First-principles data

rhombohedral PtCoO2 [R-3m]
functional: r2SCAN
remark: doubtful
near-Fermi-level density of states (DOS, window half-width ≈ 0.2 eV): 0.113 states/eV per atom

tetragonal TiCu2Al [P4mm]
functional: WC
near-Fermi-level density of states (DOS, window half-width ≈ 0.2 eV): 0.634 states/eV per atom
average Fermi velocity: 3.630 10⁵ m/s

rhombohedral Ni3Ti2S2 [R-3m]
functional: PBEsol
near-Fermi-level density of states (DOS, window half-width ≈ 0.2 eV): 0.928 states/eV per atom
arithmetic mean of the Voigt and Reuss shear moduli: 60.38 GPa
Hill-averaged Young's modulus: 159.6 GPa
stiffness matrix element C11: 211.5 GPa
stiffness matrix element C12: 100.8 GPa
stiffness matrix element C13: 112.2 GPa

Nb (niobium metal), external pressure of 20 GPa
functional: PBE
near-Fermi-level density of states (DOS, window half-width ≈ 0.2 eV): 1.328 states/eV per atom
average Fermi velocity: 6.244 10⁵ m/s
Drude plasma energy ħω_p averaged over directions: 10.29 eV
mean ρ_0 × λ over crystal directions: 3.551 10⁻¹⁶ Ω m²
measured: Nb (Im-3m) at ambient pressure: plasma energy = 7.21 eV (from infrared Drude fit, optical), product of resistivity and mean free path = 3.72 10⁻¹⁶ Ω m² (the material constant of Mayadas et al.)

face-centered cubic hafnium
functional: PBEsol
near-Fermi-level density of states (DOS, window half-width ≈ 0.2 eV): 1.425 states/eV per atom
average Fermi velocity: 4.776 10⁵ m/s
arithmetic mean of the Voigt and Reuss shear moduli: 47.50 GPa
Hill-averaged Young's modulus: 124.5 GPa
stiffness matrix element C11: 148.0 GPa
stiffness matrix element C12: 90.32 GPa
measured: Hf (P63/mmc): Young's modulus = 137.9 GPa (typical value, varies with source and treatment); Hf (hcp, P63/mmc): shear modulus = 56 GPa (polycrystal, 298 K)

Ag [Fm-3m], -1.5% biaxial strain in the (001) plane
functional: revPBE
near-Fermi-level density of states (DOS, window half-width ≈ 0.2 eV): 0.271 states/eV per atom
average Fermi velocity: 14.14 10⁵ m/s
Drude plasma energy ħω_p averaged over directions: 9.063 eV
free-carrier plasma energy in the ab plane: 9.056 eV
c-axis unscreened plasma energy: 9.078 eV
mean ρ_0 × λ over crystal directions: 8.716 10⁻¹⁶ Ω m²
measured: unstrained Ag (Fm-3m): plasma energy = 9 eV, plasma energy = 9.2 eV (Drude plasma energy), plasma energy = 8.81 eV

hexagonal NbP (niobium phosphide) [P-6m2]
functional: MS2
near-Fermi-level density of states (DOS, window half-width ≈ 0.2 eV): 0.230 states/eV per atom
average Fermi velocity: 3.178 10⁵ m/s

tetragonal ScAu2 [I4/mmm]
functional: r2SCAN
near-Fermi-level density of states (DOS, window half-width ≈ 0.2 eV): 0.340 states/eV per atom
average Fermi velocity: 6.039 10⁵ m/s
Drude plasma energy ħω_p averaged over directions: 4.591 eV
free-carrier plasma energy in the ab plane: 4.784 eV
c-axis unscreened plasma energy: 4.179 eV
mean ρ_0 × λ over crystal directions: 16.47 10⁻¹⁶ Ω m²

monoclinic TiAl (titanium aluminide) [P2/m]
functional: r2SCAN
near-Fermi-level density of states (DOS, window half-width ≈ 0.2 eV): 0.646 states/eV per atom

trigonal NiCuSn2 [P-3m1]
functional: PBEsol
near-Fermi-level density of states (DOS, window half-width ≈ 0.2 eV): 0.385 states/eV per atom
average Fermi velocity: 8.658 10⁵ m/s

rock-salt zirconium monocarbide, +2.25% isotropic strain within the (001) plane
functional: BLYP
near-Fermi-level density of states (DOS, window half-width ≈ 0.2 eV): 0.152 states/eV per atom
average Fermi velocity: 5.471 10⁵ m/s
Drude plasma energy ħω_p averaged over directions: 3.041 eV
free-carrier plasma energy in the ab plane: 3.067 eV
c-axis unscreened plasma energy: 2.989 eV
mean ρ_0 × λ over crystal directions: 33.17 10⁻¹⁶ Ω m²

β-tin, -1.6% isotropic strain within the (001) plane
functional: r2SCAN
near-Fermi-level density of states (DOS, window half-width ≈ 0.2 eV): 0.414 states/eV per atom
average Fermi velocity: 13.64 10⁵ m/s
Drude plasma energy ħω_p averaged over directions: 9.140 eV
free-carrier plasma energy in the ab plane: 9.345 eV
c-axis unscreened plasma energy: 8.718 eV
mean ρ_0 × λ over crystal directions: 8.700 10⁻¹⁶ Ω m²

NiAs-type rhodium monotelluride
functional: RPBE
near-Fermi-level density of states (DOS, window half-width ≈ 0.2 eV): 0.707 states/eV per atom

cubic Zr3Sc [Pm-3m]
functional: PBE
near-Fermi-level density of states (DOS, window half-width ≈ 0.2 eV): 1.417 states/eV per atom
average Fermi velocity: 3.647 10⁵ m/s

trigonal TiAgAl2 [P3m1]
functional: PBE
near-Fermi-level density of states (DOS, window half-width ≈ 0.2 eV): 0.924 states/eV per atom
average Fermi velocity: 2.369 10⁵ m/s

hexagonal vanadium disilicide
functional: PW91
near-Fermi-level density of states (DOS, window half-width ≈ 0.2 eV): 0.580 states/eV per atom